First-principles data

We ran SevenNet-l3i5 (machine-learned potential) on Pb2HfNbO6 (I4/m) and found that its compression modulus is 155 GPa.
We ran PBE on Al2Hf5C3 (R-3m) (at a pressure of 4 GPa) and found that its lattice constant a is 3.258 angstrom, its cell length c is 50.63 angstrom, its theoretical density is 10.52 g/cm3, its nearest-neighbor distance averaged over all atoms is 2.393 angstrom, its shortest Hf–neighbor distance in the first coordination shell is 2.218 angstrom and its maximum first-shell bond length around hafnium is 2.333 angstrom.
We ran LDA on Ni3Co3Mg2C2 (P-4m2) (+3% biaxial strain parallel to (001)) and found that its lattice constant a is 3.820 angstrom, its cell length c is 7.331 angstrom, its theoretical density is 6.604 g/cm3, its nearest-neighbor distance averaged over all atoms is 2.025 angstrom, its shortest Ni–neighbor distance in the first coordination shell is 1.838 angstrom and its maximum first-shell bond length around nickel is 1.910 angstrom.
We ran PBEsol on HgPbO3 (R32) (+2% biaxial strain in the (0001) plane, other dimensions held) and found that its strain energy per atom is 10.67 meV/atom and its direction-averaged in-plane stress σ_ip (positive for tension) is 5.427 GPa.
We ran PET-MAD-S 1.6 (machine-learned potential) on W3Ti5C4 (R3m) (-1% biaxial strain parallel to (0001)) and found that its strain energy per atom is 2.935 meV/atom and its direction-averaged in-plane stress σ_ip (positive for tension) is -3.760 GPa.
When Sn3Ge6Si (R3m) is calculated with rSCAN (remark: doubtful), the DOS within ~0.2 eV of E_F is 0.028 states/eV per atom.
When InSbSeTe2 (Imm2) (+2.4% equibiaxial strain in (001), other strain components zero) is calculated with PBEsol, the nearest-neighbor distance averaged over all atoms is 3.008 angstrom, the shortest In–neighbor distance in the first coordination shell is 2.984 angstrom and the maximum first-shell bond length around indium is 3.239 angstrom.
When Na2Li2OTe (R-3m) is calculated with HSE06@PBE, the calculated electronic band gap is 1.33 eV.
When PdPtCo2 (Pmmm) is calculated with PBEsol, the V/N is 12.8 Å³ per atom.
When CaLiP (P-62m) (+1% biaxial strain parallel to (0001)) is calculated with PBEsol (remark: doubtful), the low-frequency dielectric constant is 16.4.
We ran PBE on SnAuLu (P6_3mc) (at a pressure of 6 GPa) and found that its DOS(E_F) is 0.149 states/eV per atom.
We ran LDA on Cd2SSe (Pmc2_1) and found that its energy relative to the ordered Cm structure is -2.342 meV/atom.
We ran PBE on CaMgV2P4 (P4/mmm) and found that its compression modulus is 79 GPa.
When CuSnO3 (R32) is calculated with PBEsol, the theoretical density is 6.781 g/cm3, the nearest-neighbor distance averaged over all atoms is 2.032 angstrom, the lattice constant a is 5.231 angstrom, the cell length c is 14.28 angstrom and the mean distance d_avg of the 6 nearest atoms from the Cu site is 2.114 angstrom.
We ran PET-MAD-S 1.6 (machine-learned potential) on WP (P-6m2) (remark: without LO-TO splitting) and found that its maximum zone-center phonon frequency (no LO-TO splitting) is 384 cm⁻¹.
When α-MnAs is calculated with PBE, the V/N is 16.0 Å³ per atom. Experimentally, MnAs (Pnma) has a volume of 16.73 Å³/atom (diffraction).